First-principles data

crystal, symmetry, system, lab value, theory, remark, volume [Å³/atom]
Na2NiO4Pb, "P2/m, No. 10", -, -, DFT-r2SCAN, -, 11.9
CoNb5Ta4, "P4/mmm, No. 123", -, -, DFT-r2SCAN, -, 17.2
BiIn2S4, "Imma, No. 74", +1.5% [010] uniaxial strain, -, PET-MAD-S 1.6 (machine-learned potential), doubtful: it relaxed to a cell whose proportions differ from the given one's by over 8%, 25.8
LaO6Rh2, "P-31m, No. 162", +1.2% (10-10) biaxial strain, -, MACE-MPA-0 (machine-learned potential), -, 13.8
ThSi2-type Si2Y, -, -, Si2Y (P6/mmm): volume = 17.53 Å³/atom (diffraction), r²SCAN+D3(BJ), -, 18.8
CuNiPdSi3Y3, "P-6, No. 174", -, -, SevenNet-0 (machine-learned potential), -, 18.0
wurtzite HgS, -, -, HgS (F-43m): volume = 25.05 Å³/atom (diffraction), BLYP, -, 29.1
N2SeU2, "P-3m1, No. 164", -, -, DFT-PBEsol, -, 16.6
Ge2NbZr2, "P4/mbm, No. 127", -, -, SevenNet-l3i5 (machine-learned potential), -, 18.9
AgCs3H4, "Imm2, No. 44", -, -, DFT-PBEsol, -, 24.1
N3NbTaV, "P3m1, No. 156", -, -, PET-OMat-S (machine-learned potential), -, 10.3
As4Nb3Te4V, "C2, No. 5", at a pressure of 2 GPa, -, DFT-PBEsol, -, 19.7